| crystal | symmetry | case | measured | method | result |
|---|---|---|---|---|---|
| orthorhombic MoW2TaS8 | Pmm2, orthorhombic | Nb-for-W substitution (site 1 of 2), with 25% niobium | - | r²SCAN+D3(BJ) | mean density of states in a window of roughly ±0.4 eV centred on EF 0.306 states/eV per atom |
| osbornite (titanium nitride) | - | - | volume = 9.51 Å³/atom (diffraction) | DFT (PBEsol) | cell volume per atom 9.3 Å3/atom |